When Sr$_{2}$TaN$_{3}$ (space group C2/c, #15) is calculated with r2SCAN+rVV10, the average volume per atom is 17.6 Å³/atom. Measurements on it find a volume of 17.68 Å³/atom (diffraction).
We ran r2SCAN on Sc3Zr6C8 (space group R3) and found that its average volume per atom is 13.9 Å³/atom.
We ran r2SCAN on Li$_{2}$Ir (space group P6$_{3}$/mmc, #194) and found that its average volume per atom is 14.5 Å³/atom.
We ran r2SCAN+rVV10 on Ti$_{16}$N$_{17}$ (space group P$\bar{6}$m2, #187) and found that its average volume per atom is 9.5 Å³/atom.
We ran revTPSS on TiRu8Ge3Si4 (space group Pm-3m) and found that its average volume per atom is 12.9 Å³/atom.
We ran r2SCAN on Li$_{3}$Hf$_{9}$Ni$_{3}$Pd$_{5}$PtAl$_{3}$Sn$_{6}$ (space group Cm, #8) and found that its average volume per atom is 18.2 Å³/atom.
We ran r2SCAN+U on Ba$_{16}$Y$_{7}$CuMo$_{8}$O$_{48}$ (space group I4mm, #107) and found that its average volume per atom is 14.8 Å³/atom.
When LaCuGe (space group P6$_{3}$/mmc, #194) is calculated with r2SCAN, the average volume per atom is 22.0 Å³/atom.
When AlSeF$_{7}$ (space group P$\bar{1}$, #2) is calculated with r2SCAN+rVV10, the average volume per atom is 13.8 Å³/atom.
When BiCuF8 (space group P-1) (no spin) is calculated with HSE06+D3, the average volume per atom is 14.1 Å³/atom.
When AgCu9Be5Si5Te20 (space group I-4) is calculated with r2SCAN+rVV10, the average volume per atom is 25.0 Å³/atom.
We ran r2SCAN+rVV10 on Cs$_{4}$Nb$_{20}$S$_{41}$ (space group R3m, #160) and found that its average volume per atom is 25.7 Å³/atom.
We ran r2SCAN on Pd$_{2}$AlO$_{6}$ (space group P2/m, #10) and found that its average volume per atom is 10.0 Å³/atom.
When Bi$_{3}$Se$_{4}$ (space group R$\bar{3}$m, #166) is calculated with rev-vdW-DF2, the average volume per atom is 29.1 Å³/atom. In experiments on it, the volume is 29.67 Å³/atom (diffraction).
We ran r2SCAN+U+rVV10 on Cu(NO$_{3}$)$_{2}$ (space group P2$_{1}$/c, #14) and found that its average volume per atom is 12.0 Å³/atom. When Cu(NO3)2 (Pmn21) is measured, the volume is 12.92 Å³/atom (diffraction).
We ran r2SCAN on CsPd$_{5}$AlS$_{2}$ (space group P4/mmm, #123) and found that its average volume per atom is 19.1 Å³/atom.
We ran r2SCAN on Y$_{6}$O$_{6}$(CN$_{2}$)$_{2}$Te (space group P$\bar{3}$m1, #164) and found that its average volume per atom is 15.3 Å³/atom.
When h-BN-type ZnO (space group P6$_{3}$/mmc, #194) is calculated with r2SCAN, the average volume per atom is 11.3 Å³/atom. Experimentally, ZnO (P63mc) has a volume of 11.90 Å³/atom (293 K, diffraction).
We ran r2SCAN+rVV10 on Li$_{6}$Mg$_{5}$Ni$_{14}$Cu$_{4}$Bi$_{16}$ (space group R$\bar{3}$m, #166) and found that its average volume per atom is 19.0 Å³/atom.
When ZnBeSiO$_{4}$ (space group R3c, #161) is calculated with r2SCAN, the average volume per atom is 14.0 Å³/atom.
We ran r2SCAN on Cs4BeGa3Ti3O12(AsO4) (space group P1) and found that its average volume per atom is 17.8 Å³/atom.
When HfW$_{8}$Al (space group P4/m, #83) is calculated with r2SCAN, the average volume per atom is 16.2 Å³/atom.
When Fe2Co2BAs2 (space group I4/m) is calculated with r2SCAN, the average volume per atom is 11.9 Å³/atom.
When Sr$_{4}$Fe$_{4}$O$_{11}$ (space group Cmmm, #65) is calculated with r2SCAN+U, the average volume per atom is 12.2 Å³/atom. As measured, it has a volume of 12.17 Å³/atom (diffraction).
We ran r2SCAN+rVV10 on BaSc2Hf4Se12 (space group P-31m) and found that its average volume per atom is 27.6 Å³/atom.
When Hf$_{5}$AgHg$_{2}$ (space group P4$_{2}$/mcm, #132) is calculated with r2SCAN, the average volume per atom is 20.4 Å³/atom.
When Rb$_{2}$HgCd$_{2}$Te$_{4}$ (space group Ima2, #46) is calculated with r2SCAN+rVV10, the average volume per atom is 36.1 Å³/atom.
When TcAs (space group P2$_{1}$3, #198) is calculated with r2SCAN, the average volume per atom is 15.3 Å³/atom.
When Ir2CuB (space group P63/mmc, hexagonal) is calculated with r2SCAN, the average volume per atom is 11.9 Å³/atom.
When A15 Mo$_{3}$Ga is calculated with r2SCAN, the average volume per atom is 15.1 Å³/atom. In the lab, it shows a volume of 15.05 Å³/atom (2 K, diffraction).
When KSb$_{4}$I$_{12}$Br$_{7}$Cl$_{24}$ (space group P1, #1) is calculated with rev-vdW-DF2, the average volume per atom is 33.2 Å³/atom.
When HfRe (space group Fd-3m) is calculated with PBEsol, the average volume per atom is 16.8 Å³/atom.